Y-Pt-Sn compound YPt$_2$Sn$_2$ [I4/mmm, no. 139] by HSE12 => density of states N(E) averaged over approximately E$_F$ ± 0.2 eV 0.343 states/eV per atom
CaCu$_6$Ge$_2$ (calcium copper germanide) [P4/mmm, no. 123] by PBEsol (remark: without LO-TO splitting) => highest phonon wavenumber at q = 0 (without LO–TO splitting) 260 cm⁻¹
Sr$_2$PtH$_4$ (strontium platinum hydride) [I4/mmm, no. 139] by PBEsol (remark: without LO-TO splitting) => highest phonon wavenumber at q = 0 (without LO–TO splitting) 1988 cm⁻¹
CrPt7 [I4/mmm], +3% uniaxial strain along [001], other dimensions held by r2SCAN => mean NN distance 2.771 Å, shortest center-to-vertex distance in the Cr coordination polyhedron 2.771 Å, longest Cr bond length in the first coordination shell 2.771 Å
ordered Sc$_2$Se$_{1.5}$Te$_{1.5}$ [R$\bar{3}$m, no. 166], +1.5% (0001) biaxial strain, out-of-plane dimension fixed by HSE06+D3 => calculated lowest direct bandgap 2.061 eV, elastic strain energy 3.792 meV atom⁻¹, mean in-plane stress σ$_∥$ (positive = tensile) 1.522 GPa
CoO$_2$Sr$_2$Te$_2$Zn [P3m1, no. 156] by PBEsol => net magnetization 0.32 μ_B/atom
Au-Ag-Ga compound Au$_4$AgGa [Cmmm, no. 65] by r2SCAN => formation energy from the elements -0.05 eV atom⁻¹
BaSr$_2$S$_3$ (barium strontium sulfide) [C2/m, no. 12] by PBEsol+SOC (remark: doubtful) => electron effective mass 0.41 mₑ
Nb-W-Mo compound NbW$_4$Mo$_5$ [P4/mmm, no. 123] by r2SCAN (remark: doubtful: two programs disagree under PBEsol) => R at 589 nm 55.49 %, index of refraction n for 589 nm light 3.638, k at 589 nm 3.344, k at 193 nm 3.369
rhombohedral cadmium metastannate by GW (G₀W₀@HSE06) => calculated lowest direct bandgap 3.211 eV [expt.: band gap = 3.07 eV (ilmenite)]
Ag$_2$MnSb$_2$Te$_6$ [C2/m, no. 12] by PBEsol => net magnetization 0.31 μ_B/atom
Zn$_3$CuSe$_4$ (zinc copper selenide) [P$\bar{4}$3m, no. 215] by SevenNet-0 (machine-learned potential) => v$_L$ (polycrystal) 3.966 km s⁻¹, transverse wave speed c$_T$ in a polycrystalline solid 1.789 km s⁻¹, elastic Debye temperature θ$_D$ 211.0 K
Ag-Ni compound Ag$_5$Ni$_3$ [P2/m, no. 10] by N12 => atomic volume 14.5 Å³ per atom
Nb-In-Sn compound Nb$_2$InSn$_3$ [Fdd2, no. 43] by PBEsol => formation energy from the elements -0.14 eV atom⁻¹
ordered Cu$_2$ZrTe$_{2.5}$S$_{0.5}$ [Cm, no. 8], +3% (001) biaxial strain by PBEsol => atomic volume 24.2 Å³ per atom
ordered Nb$_3$Al$_{0.5}$Ga$_{0.5}$C [Amm2, no. 38], +2% (010) biaxial strain by PET-OMat-S (machine-learned potential) => elastic strain energy 8.454 meV atom⁻¹, mean in-plane stress σ$_∥$ (positive = tensile) 4.437 GPa
C$_5$H$_{10}$N$_2$NiO$_8$ [P$\bar{1}$, no. 2] by r2SCAN+rVV10 => net magnetization 0.08 μ_B/atom
silver indium ditelluride [P2$_1$, no. 4] by r2SCAN => electron effective mass 0.05 mₑ
TaNiCo2 [P4/mmm] by SOGGA11 => density of states N(E) averaged over approximately E$_F$ ± 0.2 eV 0.747 states/eV per atom, avg. Fermi velocity v$_F$ 2.177 10⁵ m/s, spin polarization near the Fermi level -35.00 %, largest atomic spin magnetic moment 0.334 μB, magneto-crystalline anisotropy energy per atom (positive values indicate an easy axis) -0.003 meV atom⁻¹, magnetocrystalline anisotropy energy per unit volume (positive values favor an easy axis) -0.045 MJ/m³
ordered Hg$_{0.6}$Zn$_{0.4}$S [Cm, no. 8] by r2SCAN => atomic volume 23.2 Å³ per atom
Ta-Co compound Ta$_8$Co [I4/mmm, no. 139], -3% (001) biaxial strain by SevenNet-l3i5 (machine-learned potential) => elastic strain energy 18.48 meV atom⁻¹, mean in-plane stress σ$_∥$ (positive = tensile) -5.538 GPa
silicon(IV) sulfide [P6$_3$22, no. 182] by HSE06 => atomic volume 28.0 Å³ per atom [expt.: SiS2 (I-42d): volume = 21.34 Å³/atom (diffraction)]
Ni$_2$Te (nickel telluride) [P6$_3$/mmc, no. 194] by MS2 => density of states N(E) averaged over approximately E$_F$ ± 0.2 eV 0.721 states/eV per atom
Zr-Nb compound ZrNb$_9$ [P4/mmm, no. 123] by SevenNet-l3i5 (machine-learned potential) (remark: without LO-TO splitting) => highest phonon wavenumber at q = 0 (without LO–TO splitting) 190 cm⁻¹
PdNiSn4 [P4/mmm] by SOGGA (remark: without LO-TO splitting) => highest phonon wavenumber at q = 0 (without LO–TO splitting) 181 cm⁻¹
ZrTaMo$_2$S$_8$ (zirconium tantalum molybdenum sulfide) [Pmm2, no. 25], -1% (010) biaxial strain by r2SCAN+rVV10 => density of states N(E) averaged over approximately E$_F$ ± 0.4 eV 0.460 states/eV per atom, elastic strain energy 3.307 meV atom⁻¹, mean in-plane stress σ$_∥$ (positive = tensile) -2.564 GPa
SnGeSi2N4 [I-4] by optB86b-vdW => calculated E$_g$ 0.00 eV
Ag$_2$BrI$_3$Pt [Amm2, no. 38] by r2SCAN (remark: doubtful) => m$_h$* (harmonic average over directions) 1.161 mₑ
L21 Co$_2$GeMn, +1.6% (001) biaxial strain by r2SCAN (remark: doubtful: two programs disagree under PBEsol) => index of refraction n for 589 nm light 4.283, k at 589 nm 1.469
LTO La$_2$NiO$_4$, under 5 GPa pressure by PBEsol+DMFT => maximum long-time d-shell magnetic moment in the paramagnetic phase 1.777 μB, largest instantaneous d-shell magnetic moment 1.848 μB
S$_4$Sn$_3$Te$_4$Zr [C2, no. 5] by PBEsol => formation energy from the elements -0.49 eV atom⁻¹
CaLiP [P63/mmc], on the lattice of SrLiP by r2SCAN => calculated E$_g$ 1.82 eV